## C15 HfW₂ [Fd3̄m], constrained to the TaW₂ lattice
r2SCAN results
mean nearest-neighbour distance: 2.791 Å
average Hf-site bond length (16 nearest neighbors): 3.129 Å

## Co3PtGe4 [C2/m]
SevenNet-0 (machine-learned potential) results
enthalpy of formation: -0.30 eV per atom

## Lu3CuSnSe7 [P63]
r2SCAN results
m_e*: 0.39 mₑ

## Al₃Mo₂Nb₄ [P3̄m1]
r2SCAN results
ρ: 7.164 g/cm³
mean nearest-neighbour distance: 2.750 Å
cell parameter a: 4.549 Å
lattice parameter c: 8.334 Å
mean first-shell distance at the Al site: 2.930 Å

## CaO₃Ta [I4/mcm], constrained to the SrTaO₃ lattice
r2SCAN results
DOS within ~0.4 eV of E_F: 0.297 states/eV per atom

## Mo₃S₂Te₆Ti [P3m1], pressurized to 3 GPa
MVS results
DOS within ~0.4 eV of E_F: 0.266 states/eV per atom

## AgCa₂Ni₄P₃ [P4̄m2]
HSE06 results
enthalpy of formation: -0.63 eV per atom

## AuHfNi₄ [F4̄3m]
TM results
average volume per atom: 12.7 Å³/atom

## AgPt [Pmmn]
EAM (force field) results
G_Hill: 46.12 GPa
polycrystalline Young's modulus (Hill): 126.0 GPa
polycrystalline Poisson's ratio ν (Hill average): 0.365
polycrystalline longitudinal sound velocity: 3.662 km/s
S-wave velocity of the polycrystalline material: 1.686 km/s
Debye temperature Θ_D from the average sound velocity: 226.8 K

## NiAs-type NbS [P63/mmc], -2.25% uniaxial strain along [11-20]
r2SCAN+SOC results
average volume per atom: 15.5 Å³/atom
experiment: unstrained NbS (P63/mmc): volume 15.42 Å³/atom (diffraction)

## C₄HfSi₂Zr [P3m1], +3% (0001) biaxial strain
r2SCAN results
ε_⊥ (normal to the (0001) plane): -1.806 %

## AsMnSrZn [P4/nmm]
PBEsol results
average volume per atom: 20.7 Å³/atom